Computed values

Q: What does r²SCAN give for hexagonal GaN3Ti4 (P6_3/mmc)?
A: The elastic shear modulus is 158 GPa and the Young's modulus of elasticity is 382 GPa.

Q: What does r²SCAN give for rhombohedral BiO3Zn (R3)?
A: The elastic shear modulus is 34 GPa and the Young's modulus of elasticity is 95 GPa.

Q: What does r²SCAN give for tetragonal Bi2CaLa2 (I4/mmm)?
A: The elastic shear modulus is 25 GPa and the Young's modulus of elasticity is 63 GPa.

Task: estimate the r²SCAN result for CaPb(BO3)2 (R-3).
Answer: elastic shear modulus 54 GPa and Young's modulus of elasticity 139 GPa

Q: What does GGA-PBEsol give for hexagonal GaNTa2 (P6_3/mmc)?
A: The elastic shear modulus is 115 GPa and the Young's modulus of elasticity is 297 GPa.

Q: What does r²SCAN give for Gd3Pt4Zn4 (Immm)?
A: The elastic shear modulus is 29 GPa and the Young's modulus of elasticity is 80 GPa.

Q: What does r2SCAN+rVV10 give for Pb4Bi2Te7 (R-3m)?
A: The elastic shear modulus is 22 GPa and the Young's modulus of elasticity is 55 GPa.

Task: estimate the r²SCAN result for orthorhombic CuGa3Sr2 (Fmmm).
Answer: elastic shear modulus 27 GPa and Young's modulus of elasticity 68 GPa

Task: estimate the r²SCAN result for orthorhombic Al2Ir (Pnma).
Answer: elastic shear modulus 88 GPa and Young's modulus of elasticity 227 GPa

Task: estimate the r²SCAN result for monoclinic BiHf2 (C2/m).
Answer: elastic shear modulus 54 GPa and Young's modulus of elasticity 137 GPa

Q: What does r2SCAN+rVV10 give for orthorhombic Cd2Se3Zn (Imm2)?
A: The elastic shear modulus is 18 GPa and the Young's modulus of elasticity is 50 GPa.

Q: What does r²SCAN give for monoclinic CuGaPd4 (C2/m)?
A: The elastic shear modulus is 56 GPa and the Young's modulus of elasticity is 151 GPa.

Q: What does r²SCAN give for tetragonal Al6HfLi (P4/mmm)?
A: The elastic shear modulus is 63 GPa and the Young's modulus of elasticity is 153 GPa.

Task: estimate the r2SCAN+rVV10 result for tetragonal AgCuGeTe4Zn (I-4).
Answer: elastic shear modulus 21 GPa and Young's modulus of elasticity 57 GPa

Q: What does r2SCAN+rVV10 give for tetragonal AgInTe4Zn2 (I-4)?
A: The elastic shear modulus is 19 GPa and the Young's modulus of elasticity is 50 GPa.

Q: What does GGA-PBEsol give for monoclinic AgSn3Sr3 (C2/m)?
A: The elastic shear modulus is 26 GPa and the Young's modulus of elasticity is 65 GPa.

Task: estimate the r²SCAN result for Pd12Cu6Sn (R-3).
Answer: elastic shear modulus 47 GPa and Young's modulus of elasticity 130 GPa

Task: estimate the r²SCAN result for rhombohedral CaGa10O16 (R3m).
Answer: elastic shear modulus 61 GPa and Young's modulus of elasticity 164 GPa

Q: What does r²SCAN give for CsBF4 (Pnma)?
A: The elastic shear modulus is 6 GPa and the Young's modulus of elasticity is 17 GPa.

Task: estimate the r²SCAN result for Ti4GeSb2 (I4/mcm).
Answer: elastic shear modulus 56 GPa and Young's modulus of elasticity 140 GPa

Experimentally, Mn2SiO4 (Pnma) has a shear modulus of 54.6 GPa (ultrasonic resonance).
Task: estimate the r2SCAN+U+rVV10 result for tephroite (dimanganese silicate).
Answer: elastic shear modulus 54 GPa and Young's modulus of elasticity 143 GPa

Task: estimate the r²SCAN result for triclinic Be8Cd15O24Pd (P1).
Answer: elastic shear modulus 43 GPa and Young's modulus of elasticity 116 GPa

Task: estimate the r²SCAN result for monoclinic AsCo24Ir7Sc16 (C2/m).
Answer: elastic shear modulus 58 GPa and Young's modulus of elasticity 155 GPa

Task: estimate the r2SCAN+U result for monoclinic Ca3Ni4O32S8V (C2/m).
Answer: elastic shear modulus 44 GPa and Young's modulus of elasticity 110 GPa